(0001)-oriented trigonal tellurium surface, 6.0 Å thick layer by revTPSS → calculated band-gap energy 0.48 eV; vs expt.: bulk Te (P3121): band gap = 0.34 eV (bulk)
ordered Hg₀.₄Zn₀.₆S, (11-20) film, ca. 8 Å thick, in the ordered crystal's own setting, outermost S sites occupied by Te by PBE0@PBE → calculated band-gap energy 3.08 eV
Ga3P2As [Imm2] by RPBE → calculated band-gap energy 1.22 eV
NaLaSn₂O₆ [I4̄2m] by LDA → calculated band-gap energy 1.96 eV
cristobalite-type boron arsenate by PBEsol → calculated band-gap energy 4.38 eV
KI (potassium iodide), (001) film, thickness ≈ 10 Å, Cs substituted for the outermost K by HSE06 → calculated band-gap energy 4.53 eV
CoAl (cobalt aluminide), (001) film, thickness: approx. 12 Å, indexing: ordered cell by RPBE → calculated band-gap energy 0.00 eV
GaP (gallium(III) phosphide), (110) face, 3.8 Å thick layer by HSE06@PBE → calculated band-gap energy 2.56 eV; vs expt.: bulk GaP (F-43m): band gap = 2.26 eV (approximate)
Ca₂Ti₂MnO₈ [C2/m] by B3LYP → calculated band-gap energy 4.38 eV
Ge₂Sc₃BiSe₄Te₄ [Pmm2] by PBE → calculated band-gap energy 0.00 eV
Li4Cl3Br [C2/m], (010) surface, 9.1 Å film by r2SCAN → calculated band-gap energy 5.52 eV
ordered In₀.₇₅Ga₀.₂₅Se [Pm], sheet, 1 layer thick by HSEsol → calculated band-gap energy 2.39 eV
(010)-oriented Hg₃Zn₂SeTe₄ surface [Cm], 6.7 Å thick layer by r2SCAN → calculated band-gap energy 1.28 eV
(010)-oriented ordered Sc₀.₇₅Al₀.₂₅N surface [C2/m], 6.2 Å thick layer by HSEsol → calculated band-gap energy 2.15 eV
TiTa₂N₃ [I4/mmm] by PBEsol → calculated band-gap energy 0.00 eV
orthorhombic calcium chloride [Pnnm] by HSE06@PBE → calculated band-gap energy 7.12 eV; vs expt.: band gap = 10.5 eV (single crystal, XPS and quantum yield)
(010)-oriented ordered CdS₀.₂₅Se₀.₇₅ surface [Cm], 10.8 Å thick layer by PBE → calculated band-gap energy 1.40 eV
InAlPAs [P3m1] by PBE → calculated band-gap energy 0.65 eV
tetragonal silver(I) iodide [P4/nmm], sheet, 3 ML by PBE+D3 → calculated band-gap energy 1.52 eV; vs expt.: bulk AgI (P63mc): band gap = 2.8 eV
ScAl₂GaO₆ [R3] by HSE06 → calculated band-gap energy 6.48 eV
Sc₂Ni₂Sn [P4/mbm] by PBE → calculated band-gap energy 0.00 eV
AlBAs₂ [R3m] by HSE06 → calculated band-gap energy 1.21 eV
GaAs (gallium(III) arsenide), (110) face, 12.2 Å thick layer by HSE06@PBE → calculated band-gap energy 1.45 eV; vs expt.: bulk GaAs (zincblende, F-43m): band gap = 1.42 eV (298 K)
(001)-oriented cristobalite silicon dioxide surface [P4₁2₁2], 7.0 Å thick layer by HSE06 → calculated band-gap energy 5.23 eV; vs expt.: bulk SiO2 (amorphous, fused silica): band gap = 8.9 eV